BiTe [P-3m1] / rev-vdW-DF2 / formation energy -0.19 eV per atom [experiment: formation enthalpy -34 kJ/mol, or -0.1762 eV/atom (298 K, EMF of concentration cells)]
Zr₄HfN₄ [I4/m] / DFT-PBEsol / formation energy -1.75 eV per atom
AlZn₅La₂ [Cmcm] / r²SCAN+rVV10 / formation energy -0.39 eV per atom
Ba6Ni5O15 [R32] / DFT (r2SCAN) / formation energy -2.02 eV per atom
Sc6Cu2O [C2/m] / DFT (r2SCAN) / formation energy -0.83 eV per atom
mullite-type Mn₂PrO₅ / r²SCAN+U / formation energy -2.60 eV per atom
CrBF₅ [C2/c] / r²SCAN+U / formation energy -2.91 eV per atom
ZnIO₄H [Cc] / r²SCAN+rVV10 / formation energy -0.85 eV per atom
Al2SbP [P-4m2] / DFT (r2SCAN) / formation energy -0.44 eV per atom
Al₄CoNd [Pmma] / DFT (r2SCAN) / formation energy -0.51 eV per atom
Cs₃EuCu₄S₈O₃₂ [P1] / r²SCAN+U / formation energy -1.57 eV per atom
Zn₆Ba₂Ge₃ [P-62m] / DFT (r2SCAN) / formation energy -0.36 eV per atom
CdIn2Se4 [I-42m] / r²SCAN+rVV10 / formation energy -0.71 eV per atom
La2Pd3Sn5 [Ibam] / DFT (r2SCAN) / formation energy -0.79 eV per atom
Ga₁₆CdMg₇Te₁₆Se₁₆ [C2] / HSEsol / formation energy -0.72 eV per atom
Sr3LaAl3TaO12 [Amm2] / DFT (r2SCAN) / formation energy -3.27 eV per atom
CsBaBi [Pnma] / r²SCAN+rVV10 / formation energy -0.93 eV per atom
Cu₂CaSi [Pnma] / DFT (r2SCAN) / formation energy -0.30 eV per atom
CdPd₂ [Pnma] / DFT (r2SCAN) / formation energy -0.37 eV per atom
Co2ZnB [C2/m] / DFT-PBEsol / formation energy -0.25 eV per atom
CoSrOSe [P6₃mc] / r²SCAN+rVV10 / formation energy -1.77 eV per atom
Ga₂AgAsSe₂ [I-4m2] / DFT (r2SCAN) / formation energy -0.49 eV per atom
anti-Ruddlesden-Popper Ca₄Sb₂O / r²SCAN+rVV10 / formation energy -1.88 eV per atom
AlSiSe [R-3m] / r²SCAN+rVV10 / formation energy -0.57 eV per atom